Simulation summary

When a free-standing 2D crystal of Sn2GeSSe5 (space group Cm) (2-layer stack) is calculated with PBE+D3(BJ) (remark: doubtful), the ionization potential is 5.9 eV.

We ran PBEsol on the (11-20) surface of α-GeTe (slab thickness = 8.4 Å) and found that its ionization potential is 4.8 eV.

We ran r²SCAN+D3(BJ) on a free-standing 2D crystal of tungsten sulfide (WS3) (space group P4/ncc) (3-layer stack) and found that its ionization potential is 6.0 eV.

We ran TPSS on a free-standing 2D crystal of rhombohedral BN (1-layer slab) and found that its ionization potential is 5.8 eV.

When a free-standing 2D crystal of TiSSe (space group R3m) (5-layer stack) is calculated with LDA (remark: doubtful), the ionization potential is 6.0 eV.

When a free-standing 2D crystal of Hf2ZrS4Te2 (space group C2/m) (1-layer slab) is calculated with optB88-vdW, the ionization potential is 5.8 eV.

We ran PBEsol on the (10-10) surface of wurtzite Si0.5Ge0.5 (space group P63mc) (10.3-Å-thick slab passivated with hydrogen) and found that its ionization potential is 4.3 eV.

We ran PBE on the (010) surface of ZnAs (space group Pbca) (7.3 Å film) and found that its ionization potential is 4.9 eV.

We ran r²SCAN on the (11-20) surface of scandium zinc aluminum oxide (ScZnAlO4) (space group R3m) (slab thickness = 8.0 Å) and found that its ionization potential is 6.0 eV.

We ran PBEsol on a free-standing 2D crystal of manganese zinc chloride (MnZnCl4) and found that its ionization potential is 6.4 eV.

When the (110) surface of β-Y2Si2O7 (space group C2/m) (slab thickness = 16.1 Å) is calculated with PBEsol, the ionization potential is 6.4 eV.

When the (11-20) surface of ordered Sn0.5Ge0.5 (space group P63mc) (8.6-Å-thick slab passivated with hydrogen) is calculated with PBE+D3(BJ), the ionization potential is 4.7 eV.

When a free-standing 2D crystal of rhombohedral MoS2 (1-layer slab) is calculated with LDA, the ionization potential is 6.0 eV. Experimentally, MoS2 (2H monolayer, P63/mmc) has an ionisation energy of 6.02 eV (monolayer, UPS).

When the (001) surface of Ga2Ge2O7 (space group C2/c) (13.9 Å film) is calculated with PBE, the ionization potential is 7.3 eV.

We ran r²SCAN on a free-standing 2D crystal of Al6Te3Se2S (remark: doubtful) and found that its ionization potential is 5.5 eV.

We ran HSE06 on the (100) surface of LiBGeO4 (space group I-4) (slab thickness = 11.3 Å) and found that its ionization potential is 8.4 eV.

We ran HSE06@PBE on the (11-20) surface of Al3Sb2As (space group P3m1) (slab thickness = 6.4 Å) and found that its ionization potential is 5.4 eV.

We ran PBE on the (110) surface of tin lead sulfide (SnPbS2) (space group P4/mmm) (slab thickness = 11.7 Å) and found that its ionization potential is 4.2 eV.

When the (001) surface of KO4Br (space group I41/a) (9.8 Å film) is calculated with RPBE, the ionization potential is 7.2 eV.

When a free-standing 2D crystal of hafnium zirconium sulfide (Hf2ZrS6) (space group C2/m) (2-layer stack) is calculated with r²SCAN, the ionization potential is 6.7 eV.

We ran PBE+D3 on a free-standing 2D crystal of calcium cadmium iodide (CaCdI4) (space group P2/m) (3-layer stack) and found that its ionization potential is 6.3 eV.

When the (11-20) surface of Cd5SSe2Te2 (space group R3m) (4.5 Å film) is calculated with PBE+D3, the ionization potential is 5.5 eV.

When the (11-20) surface of ordered AlP0.5As0.5 (space group R3m) (slab thickness = 13.8 Å) is calculated with revTPSS, the ionization potential is 5.5 eV.

We ran PBE on the (10-10) surface of Rb2SnF6 (space group P-3m1) (16.1 Å film) and found that its ionization potential is 7.4 eV.